Simulation summary

| Compound | Space group | Case | Functional | Remark | Volume [Å³/atom] | lab value |
|---|---|---|---|---|---|---|
| tetragonal ordered ZrGe₀.₅Si₀.₅S | #115 | (001)-plane biaxial strain: +0.8% | BLYP | - | 18.7 | - |
| rhombohedral ScLuS₃ | #167 | - | MACE-MPA-0 (machine-learned potential) | - | 23.5 | - |
| tetragonal Mn₆IrNiN₂ | #123 | at a pressure of 10 GPa | PBEsol | - | 9.8 | - |
| LaTaO4 | Cmmm | - | LAK | - | 15.1 | LaTaO4 (Cmc21): volume 13.72 Å³/atom (diffraction) |
| rhombohedral Hf₂WMo₂C₅ | #166 | (0001)-plane biaxial strain: -2% | PET-OMat-S (machine-learned potential) | - | 11.0 | - |
| fcc iron | - | - | PBE | not the ground state | 10.5 | volume 11.89 Å³/atom (diffraction) |
| rhombohedral YLu₂ScO₆ | #146 | (11-20)-plane biaxial strain: -1% | PET-OMat-S (machine-learned potential) | - | 14.0 | - |
| trigonal ordered SnSTe₀.₅Se₀.₅ | #156 | - | optB88-vdW | - | 27.1 | - |
| PdSi | F-43m | at 12 GPa | PBE | - | 18.5 | PdSi (Pnma) at ambient pressure: volume 14.65 Å³/atom (diffraction) |
| monoclinic AlGaNAs | #7 | - | PET-MAD-S 1.6 (machine-learned potential) | - | 17.4 | - |
| orthorhombic SnGe₂N₄ | #74 | (001)-plane biaxial strain: -0.75% | PBE | - | 11.3 | - |
| monoclinic LiPSe₂ | #12 | - | PBE+D3(BJ) | - | 19.5 | - |
| cubic CoCuAl | #216 | - | PET-OMat-S (machine-learned potential) | - | 14.1 | - |
| orthorhombic KScHf₂O₆ | #38 | at a pressure of 10 GPa | PET-MAD-S 1.6 (machine-learned potential) | - | 13.0 | - |
| Janus SnSSe | #156 | - | PBE+D3(BJ) | - | 24.0 | - |
| orthorhombic Ca₂SeSO₆ | #31 | (001)-plane biaxial strain: +3.6% | PET-OMat-S+D3(BJ) (machine-learned potential) | - | 14.6 | - |
| Al3B4N6P | Imm2 | - | MACE-MPA-0 (machine-learned potential) | - | 8.6 | - |
| grattarolaite (Fe₃PO₇) | #160 | (0001)-plane biaxial strain: -2.4% | PET-OMat-S (machine-learned potential) | not the ground state | 11.8 | unstrained Fe3PO7 (R3m): volume 11.54 Å³/atom (diffraction) |
| orthorhombic Ru₂AsTe | #25 | - | LDA | - | 17.2 | - |
| Hf2S2SeTe | Pm | -1% uniaxial strain along [010] | PBE+D3(BJ) | - | 24.0 | - |
| monoclinic ordered Mg₀.₅Zn₀.₅Al₂O₄ | #8 | - | r²SCAN | - | 9.7 | - |
| BaSrZr2O6 | Fm-3m | - | PET-OMAD-S (machine-learned potential) | - | 14.4 | - |
| tetragonal RuO₂ (ruthenium oxide) | #141 | - | PBEsol | - | 11.8 | RuO2 (P42/mnm): volume 10.45 Å³/atom (diffraction) |
| tetragonal TlInTe₅ | #82 | I-4 configuration, 100% heteroatomic pairs | MACE-MPA-0 (machine-learned potential) | - | 36.1 | - |